Q: What does PET-OMat-S (machine-learned potential) give for a neutral Ge interstitial in alpha-quartz GeO2 in P3221 (27-atom cell, Ge-rich)?
A: The formation enthalpy is 2.55 eV.

Task: estimate the rev-vdW-DF2 result for neutral interstitial H (H_i) in trigonal TiPtSSe3 in P3m1 (pure-element reservoirs, 24-atom supercell) (remark: doubtful: it includes the strain energy of another functional's geometry).
Answer: formation enthalpy 0.72 eV

Task: estimate the r²SCAN result for the neutral N self-interstitial (N_i) in orthorhombic HfZr3CN3 in Amm2 (32-atom supercell).
Answer: density of electronic states g(E) within roughly 0.4 eV on either side of the Fermi level 0.251 states/eV per atom

Task: estimate the HSE06@PBE result for a (001) slab of monoclinic cadmium hafnate (CdHfO3) in C2/m (21.2 Å thick layer).
Answer: ionization potential (IP) 7.31 eV

Task: estimate the HSEsol result for the (0001) surface of 4H diamond (C) in P63/mmc (8.3 Å film, hydrogen-capped).
Answer: ionization potential (IP) 4.17 eV

Q: What does PBE give for orthorhombic NaAu2CdGe2(100) surface in Imm2 (8.6 Å thick layer)?
A: The E_surf is 0.58 J/m2.

Task: estimate the LDA result for a (111) slab of awaruite (Ni3Fe) (4.0 Å thick layer) (remark: doubtful: it includes the strain energy of another functional's geometry).
Answer: E_surf 2.96 J/m2

Task: estimate the rev-vdW-DF2 result for a sheet of InSe in R3m (3 layers).
Answer: electron affinity (EA) 4.88 eV
Experimentally, InSe (layered, R3m) has an electron affinity of 4.45 eV (few layers).

Q: What does WC give for a neutral Te monovacancy (VTe) (next to 1 Cd, 2 Mg and 1 Zn) in monoclinic Mg2Cd2ZnTe5 in Cm (pure-element reservoirs, 30-atom supercell) (remark: doubtful: it includes the strain energy of another functional's geometry)?
A: The formation enthalpy is 3.04 eV.

Q: What does PBE give for rhombohedral Li2TaNbO6 in R3?
A: The compression modulus is 113 GPa.

Task: estimate the LDA result for the (100) surface of Ni2Ag3 in C2/m (3.8 Å film).
Answer: density of electronic states g(E) within roughly 0.2 eV on either side of the Fermi level 1.275 states/eV per atom, spin polarisation near the Fermi level -72.75 % and largest local spin magnetic moment μ_spin 0.506 μB

Q: What does PBE give for SrCaIr3O8 in R3m (remark: doubtful: the average over energy may be far from the value at the Fermi level itself, and can even change the other way)?
A: The density of electronic states g(E) within roughly 0.4 eV on either side of the Fermi level is 0.469 states/eV per atom.

Q: What does PBE give for a Ge dopant on a B site (GeB) in a sheet of boron monophosphide (BP) (substitution level 1/16) (remark: doubtful)?
A: The electron affinity (EA) is 4.97 eV.

Q: What does r²SCAN give for a neutral O vacancy in delafossite AgAlO2 in R-3m (28-atom cell)?
A: The average outward displacement of the defect's nearest neighbors is -0.062 Å and the largest displacement magnitude among host-lattice atoms is 0.516 Å.

Task: estimate the LDA result for orthorhombic ZrPtSi2(100) surface in Pmn21 (8.1 Å thick layer).
Answer: WF 4.37 eV

Q: What does r²SCAN give for orthorhombic silver tetrathiophosphate (Ag3PS4) in Pmn21?
A: The length of lattice vector a is 7.617 Å, the unit-cell edge length b is 6.933 Å, the c-axis lattice parameter is 6.455 Å, the ρ is 4.703 g/cc, the average nearest-neighbor distance is 2.228 Å and the min. internuclear distance is 2.042 Å.
As measured, it has a = 7.638, b = 6.853, c = 6.498 Å (single crystal, 296 K, single-crystal XRD, on the paper's own axes).